rVV10 predicts that ThK2Br6 in P-31m (-2% [11-20] uniaxial strain) has an atomic volume of 38.6 Å³ per atom.
PET-OMat-S (machine-learned potential) gives CuZr2As4 in P-4m2 an atomic volume of 18.8 Å³ per atom.
Experimentally, Sb2OS2 (P-1) has a volume of 22.01 Å³/atom (diffraction). LDA gives Sb2OS2 (antimony oxysulfide) in Cmc21 an atomic volume of 20.3 Å³ per atom.
In the lab, unstrained Si (diamond, Fd-3m) shows a highest zone-centre phonon of 521 cm⁻¹ (Raman scattering). PBEsol gives open-framework Si (Si24) in Cmcm (-1% biaxial strain in the (010) plane) (remark: without LO-TO splitting) a highest optical phonon frequency at Γ of 538 cm^-1.
optB86b-vdW predicts that AlRuTi in P-62m has an electronic DOS in a window of about ±0.2 eV centered on the Fermi energy of 0.929 states/eV per atom.
MS2 predicts that In2TlCsBr4 in P2/m (remark: doubtful) has a CBM effective mass of 0.41 mₑ.
PET-OMAD-S (machine-learned potential) predicts that CaIn2Sn2 in P-3m1 has an atomic volume of 28.8 Å³ per atom.
HISS predicts that In2Ag2MgSr in P-3m1 (remark: without LO-TO splitting) has a highest optical phonon frequency at Γ of 182 cm^-1.